Simulation summary

cubic BaMg$_{3}$O$_{4}$ in Pm-3m, #221 was studied in HSE, where its electron effective mass equals 0.28 m_0. Cs3CdH5 in I4/mcm was studied in r²SCAN, where its lattice constant a equals 8.377 Å, its unit-cell edge length c equals 12.70 Å, its theoretical density equals 3.847 g/cc and its average nearest-neighbor distance ⟨d$_{NN}$⟩ equals 2.398 Å. Measurements on Cs3CdH5 (I4/mcm) find a = 8.424, c = 12.592 Å.